[r2SCAN meta-GGA] PtPd5Cu6 (Cmmm): V/N = 13 Å³/atom
[r2SCAN meta-GGA] MnAl (Pm-3m), Re incorporated on the Al sublattice, 1 in every 16 substituted (remark: doubtful): total spin moment ms of the cell = 52.81 μ_B
[r2SCAN meta-GGA] Y4SiPTeSe (P2/m): formation energy per atom = -1.7 eV atom⁻¹
[SCAN+rVV10] MgCdS2(010) surface (Pmmn), slab thickness = 13.2 Å: electron affinity (EA) = 3.9 eV
[PET-OMAD-S (machine-learned potential)] SrLaCuSe3(010) surface (P21/m), slab thickness = 4.1 Å: surface energy σ = 0.5 J/m²
[AM05] BaAlGaSe4 (Ama2) (remark: doubtful: it includes the strain energy of another functional's geometry): formation energy per atom = -1.3 eV atom⁻¹
[DD-PBE0] CaSbO4 (P-1), Cl incorporated on the O sublattice (site 2 of 4), 1 in every 16 substituted: calculated E_LUMO − E_HOMO = 2.564 eV, total spin moment ms of the cell = 1 μ_B, maximum atom-resolved spin moment = 0.356 μ_B
[optPBE-vdW] Mg2RuGa3 (R-3m), Al substituting for Ga, 1 in 12 (remark: doubtful: it includes the strain energy of another functional's geometry): substitution energy E_sub = -0.2 eV
[r2SCAN meta-GGA] NaRhS2 (P-3m1): second-order elastic constant C44 = 32.41 GPa, Poisson's ratio from the Hill-averaged bulk and shear moduli = 0.268, longitudinal sound velocity vl (polycrystalline) = 5.424 km s⁻¹, polycrystalline transverse sound velocity = 3.053 km s⁻¹, Debye temperature from elastic wave velocities = 387.5 K
[DFT (PBEsol)] LiSeAsS(010) surface (Cm), slab thickness = 5.3 Å: electron affinity (EA) = 4.1 eV
[r2SCAN meta-GGA] Nb6WRh (I4/mmm): unit-cell edge length a = 4.586 Å, c = 13.06 Å
[r2SCAN+SOC] Zr4IrGa(100) surface (I422), slab thickness = 9.9 Å: surface energy σ = 2.1 J/m²
[DFT (PBEsol)] LaAu2ZnAl(100) surface (I-4m2), slab thickness = 8.4 Å: E_vac − EF = 3.8 eV
[PET-OMAD-S (machine-learned potential)] SiSn (Imm2), neutral Sn vacancy (site 3 of 5), supercell of 30 atoms, under tin-rich conditions (remark: doubtful: a label or description may not fit the structure that was computed): ΔEf = 1.8 eV
[HSE06 hybrid DFT] Pb2Cd6Se5Te3 (P1), neutral Te vacancy (site 3 of 3), calculated in a cell of 32 atoms: average outward relaxation of the first-neighbor shell around the defect = -0.315 Å, maximum host-atom displacement = 0.853 Å
[DFT (PBEsol)] MnCoGe(11-20) surface (P63/mmc), slab thickness = 4.0 Å: surface energy σ = 1.9 J/m²
[r2SCAN meta-GGA] Al2Te2Se (I41md): electron band mass = 0.44 m_e
[vdW-DF3-opt2] ilmenite ZnSnO3: calculated width of the largest electronic gap close to EF = 1.512 eV, calculated E_LUMO − E_HOMO = 1.512 eV; vs experimental value: band gap = 3.7 eV (powder, optical absorption)
[DFT (PBEsol)] CaInAlS4 (Cmcm), neutral antisite In on the Al sublattice, 28-atom simulation cell, with respect to the elemental phases: ΔEf = 1.4 eV
[rVV10] Zr2TaSe5Te (Cm), 2D sheet, 2 monolayers: cleaving energy = 0.4 J/m²
[MS0] Li2MgCoF6 (R3): maximum atom-resolved spin moment = 2.781 μ_B
[SG4] Ti6PtAu (Pm-3), Cu incorporated on the Au sublattice, 1 in every 4 substituted (remark: doubtful: it includes the strain energy of another functional's geometry): substitution energy E_sub = 1.4 eV
[r2SCAN meta-GGA] In12GaSn3 (P4/mmm), neutral Sn-on-In antisite (site 5 of 5), 32-atom cell, from the pure elements: ΔEf = 0.2 eV
[r2SCAN meta-GGA] Fe7Rh (R-3m), neutral Rh vacancy, calculated in a cell of 32 atoms: average outward relaxation of the first-neighbor shell around the defect = -0.062 Å, maximum host-atom displacement = 0.148 Å